DFT results

ZrGeTe4 (Cmc21) by rev-vdW-DF2 → volume per atom 29.6 Å³ per atom [experiment: volume = 29.04 Å³/atom (150 K, diffraction)]
Cu2H (P-3m1) by vdW-DF3-opt2 → volume per atom 8.7 Å³ per atom
LiP5 (Amm2) by r2SCAN → volume per atom 23.2 Å³ per atom [experiment: LiP5 (Pna21): volume = 18.74 Å³/atom (diffraction)]
rubidium tetrabromoaurate (RbAuBr4) (P2_1/c) by r2SCAN → volume per atom 34.7 Å³ per atom [experiment: volume = 33.87 Å³/atom (diffraction)]
LiWO3(OH)·H2O (P21) by r2SCAN+rVV10 → volume per atom 9.2 Å³ per atom
Bi3Ba4Po5 (P-3m1) by r2SCAN+rVV10 → volume per atom 41.8 Å³ per atom
TaUFrO6 (Pnma) by r2SCAN → volume per atom 17.6 Å³ per atom
CuLiI2 (I-42d) by PBEsol → volume per atom 28.8 Å³ per atom
molybdenum digermanide (MoGe2) (Pnma) by r2SCAN → volume per atom 15.7 Å³ per atom [experiment: volume = 15.65 Å³/atom (diffraction)]
magnesium orthotellurate (Mg3TeO6) (R3) by HSE06 → volume per atom 10.6 Å³ per atom
ThK2I6 (P-31m) by r2SCAN+rVV10 → volume per atom 47.9 Å³ per atom
Pt2P3S (P-1) by r2SCAN → volume per atom 17.5 Å³ per atom
Cs4PbF6 (R-3c) by PBEsol → volume per atom 24.4 Å³ per atom
BiIn3Tl2Ba5 (P-6m2) by r2SCAN → volume per atom 36.6 Å³ per atom
Al4CuCoMg2 (Amm2) by r2SCAN → volume per atom 15.8 Å³ per atom
Rb2Al2O7B2 (P312) by r2SCAN → volume per atom 14.8 Å³ per atom [experiment: Rb2Al2O7B2 (P21/c): volume = 14.91 Å³/atom (293 K, diffraction)]
InNa4Br5 (I4/m) by vdW-DF-cx → volume per atom 28.7 Å³ per atom
PtNiSr4 (R-3m) by PBEsol → volume per atom 35.8 Å³ per atom
AuLi2Sb (F-43m) by r2SCAN → volume per atom 17.6 Å³ per atom [experiment: volume = 16.71 Å³/atom (diffraction)]
ZnCsSb2 (P2_1/c) by r2SCAN → volume per atom 37.6 Å³ per atom
Li2CaIn (Fm-3m) by r2SCAN → volume per atom 22.1 Å³ per atom
vacancy-ordered double perovskite potassium hexabromopalladate(IV) by HSE06+D3 → volume per atom 28.6 Å³ per atom
Ga3AsS3 (Pc) by r2SCAN → volume per atom 22.6 Å³ per atom
calcite-type aluminum orthoborate (R-3c) by HSE06 → volume per atom 7.9 Å³ per atom [experiment: volume = 7.91 Å³/atom (diffraction)]